Formula	Space group	Case	Method	Remark	Result	measured
CrBr₂	#12	sheet, 1L	PBE+D3(BJ)	not the ground state	electron affinity 4.3 eV	-
Al₃Ru₂	#139	(0 0 1) face, 21.4-Å-thick slab	r2SCAN meta-GGA	-	surface formation energy 1.4 J/m^2	-
BN	#187	sheet, 4 layers thick	r2SCAN+rVV10	-	cleavage energy E_cl 0.4 J/m^2	-
SnPtTe4	P2/m	neutral C interstitial, 24-atom cell, from the pure elements	DFT (PBEsol)	-	formation energy 3.8 eV	-
GaAlN2	P3m1	(11-20) surface, 6.3 Å film	DFT (PBE)	-	computed lowest direct bandgap 2.156 eV	-
cubic BaSnO3	Pm-3m	In substituting for Sn, 1 in 8	PET-OMat-S (machine-learned potential)	-	substitution energy 1.6 eV	-
CdSiP₂	-	(11-20) film, film thickness ~8 Å, plane indexed on the ordered lattice, Sb replacing the outermost P atoms	HSE06 hybrid DFT	-	computed lowest direct bandgap 1.128 eV	-
Ga4As3P	P-43m	-	HSE06 hybrid DFT	-	computed band gap E_g 1.7 eV	Ga4As3P (alloy, F-43m): band gap 1.72 eV (film, photoluminescence)